Calculated properties

1. Mg6GeO8 in Fm-3m: DFT (r2SCAN) lattice parameter a 8.386 Å, ρ 3.901 g/cm^3, average nearest-neighbor distance 2.008 Å
2. InAlSTe in Pm, +1% biaxial strain in the (001) plane: DFT (PBEsol) lattice parameter a 4.736 Å, cell parameter along the b axis 4.080 Å, length of lattice vector c 10.73 Å, ρ 4.831 g/cm^3, average nearest-neighbor distance 2.544 Å, d_min(Al–first shell) 2.301 Å
3. VZrCN in R3m: DFT (r2SCAN) lattice parameter a 3.117 Å, length of lattice vector c 15.16 Å, ρ 6.568 g/cm^3, average nearest-neighbor distance 2.161 Å
4. CrSnS2 in R-3m: DFT (PBEsol) (remark: not the ground state) lattice parameter a 3.401 Å, length of lattice vector c 24.18 Å, ρ 4.830 g/cm^3, average nearest-neighbor distance 2.445 Å
5. CaGe3S4 in Pm, -2.4% biaxial strain in the (010) plane: rVV10 lattice parameter a 3.983 Å, cell parameter along the b axis 3.945 Å, length of lattice vector c 11.05 Å, ρ 3.694 g/cm^3, average nearest-neighbor distance 2.562 Å, d_min(Ge–first shell) 2.480 Å
6. Mg2CdZnTe4 in P-4m2: DFT (r2SCAN) lattice parameter a 4.521 Å, length of lattice vector c 12.85 Å, ρ 4.660 g/cm^3, average nearest-neighbor distance 2.754 Å, d_min(Mg–first shell) 2.785 Å, longest Mg bond length in the first coordination shell 2.792 Å
7. Ti2SSeTe2 in P3m1: r²SCAN+rVV10 lattice parameter a 3.616 Å, length of lattice vector c 12.85 Å, ρ 5.270 g/cm^3, average nearest-neighbor distance 2.574 Å, d_min(S–first shell) 2.408 Å, longest S bond length in the first coordination shell 2.408 Å
8. chalcopyrite AgGaSe2 in I-42d, at 3 GPa: hybrid DFT (HSE06) lattice parameter a 5.946 Å, length of lattice vector c 10.83 Å, ρ 5.820 g/cm^3, average nearest-neighbor distance 2.450 Å, d_min(Ag–first shell) 2.616 Å, longest Ag bond length in the first coordination shell 2.616 Å; vs lab value: AgGaSe2 (I-42d) at ambient pressure: a = 5.988, c = 10.884 Å, density = 5.71 g/cm³ (single crystal)
9. MgZnTe2 in P-4m2, biaxial ε_∥ = -0.75%, (001) plane: DFT (r2SCAN) lattice parameter a 4.398 Å, length of lattice vector c 12.78 Å, ρ 4.633 g/cm^3, average nearest-neighbor distance 2.704 Å, d_min(Te–first shell) 2.661 Å, longest Te bond length in the first coordination shell 2.777 Å
10. Hg3ZnSe4 in Amm2, at a pressure of 2 GPa: DFT (r2SCAN) lattice parameter a 4.205 Å, cell parameter along the b axis 8.478 Å, length of lattice vector c 12.02 Å, ρ 7.620 g/cm^3, average nearest-neighbor distance 2.541 Å, Se-site bond length averaged over the 4 nearest neighbours 2.595 Å
11. KYRuH6 in F-43m: DFT (r2SCAN) lattice parameter a 7.285 Å, ρ 4.039 g/cm^3, average nearest-neighbor distance 1.902 Å
12. Ni2In3 in P-3m1: DFT (r2SCAN) lattice parameter a 4.374 Å, length of lattice vector c 5.310 Å, ρ 8.718 g/cm^3, average nearest-neighbor distance 2.628 Å, d_min(Ni–first shell) 2.626 Å, longest Ni bond length in the first coordination shell 2.938 Å; vs lab value: a = 4.39 Å (experimental value quoted from a crystallographic compilation)
13. AuAg3 in I4/mmm, biaxial ε_∥ = -1%, (001) plane: DFT (r2SCAN) lattice parameter a 4.068 Å, length of lattice vector c 8.329 Å, ρ 12.54 g/cm^3, average nearest-neighbor distance 2.877 Å, d_min(Ag–first shell) 2.877 Å, longest Ag bond length in the first coordination shell 2.911 Å
14. Ga4AlAsSb4 in R3m: DFT (r2SCAN) lattice parameter a 4.283 Å, length of lattice vector c 52.44 Å, ρ 5.190 g/cm^3, average nearest-neighbor distance 2.595 Å
15. Y2CuGa in P4/mmm: DFT (r2SCAN) lattice parameter a 3.499 Å, length of lattice vector c 7.149 Å, ρ 5.903 g/cm^3, average nearest-neighbor distance 3.032 Å
16. Cs2PdS2 in Immm: DFT (r2SCAN) lattice parameter a 3.717 Å, cell parameter along the b axis 7.565 Å, length of lattice vector c 10.46 Å, ρ 4.927 g/cm^3, average nearest-neighbor distance 2.856 Å
17. TiGeO4 in Cmmm, -1.5% uniaxial deformation along [001]: DFT (r2SCAN) lattice parameter a 6.427 Å, cell parameter along the b axis 6.449 Å, length of lattice vector c 2.859 Å, ρ 5.171 g/cm^3, average nearest-neighbor distance 1.904 Å, d_min(O–first shell) 1.884 Å
18. PtPdAgGa in Cmm2: DFT (PBEsol) lattice parameter a 4.081 Å, cell parameter along the b axis 4.101 Å, length of lattice vector c 7.151 Å, ρ 13.30 g/cm^3, average nearest-neighbor distance 2.644 Å, mean nearest-neighbour (NN) distance of gallium for a coordination number of 12 2.688 Å
19. GaAl3As2PSb in Pm, +0.5% biaxial strain in the (001) plane: hybrid DFT (HSE06) lattice parameter a 7.083 Å, cell parameter along the b axis 4.086 Å, length of lattice vector c 7.043 Å, ρ 3.920 g/cm^3, average nearest-neighbor distance 2.454 Å, d_min(As–first shell) 2.459 Å
20. Ca2PtAu in P4/mmm: DFT (r2SCAN) (remark: doubtful: the k-mesh, or the interpolation on it, may be too coarse) lattice parameter a 3.544 Å, length of lattice vector c 7.075 Å
21. Ba2O in P4/nmm: DFT (PBEsol) (remark: doubtful) lattice parameter a 5.054 Å, average nearest-neighbor distance 2.497 Å
22. B3As2Sb in P3m1: DFT (PBEsol) lattice parameter a 3.491 Å, length of lattice vector c 8.563 Å, ρ 5.585 g/cm^3, average nearest-neighbor distance 2.091 Å
23. Al3B4N7 in R3m, at a pressure of 10 GPa: DFT (r2SCAN) lattice parameter a 2.775 Å, length of lattice vector c 47.80 Å, ρ 3.474 g/cm^3, average nearest-neighbor distance 1.604 Å, d_min(Al–first shell) 1.768 Å, longest Al bond length in the first coordination shell 1.853 Å
24. La2CuSbS5 in Ima2: hybrid DFT (HSE06) lattice parameter a 13.28 Å, cell parameter along the b axis 7.574 Å, length of lattice vector c 7.695 Å, ρ 5.351 g/cm^3, average nearest-neighbor distance 2.492 Å; vs lab value: a = 13.401, b = 7.592, c = 7.598 Å (single crystal, single-crystal X-ray diffraction, on the paper's own axes)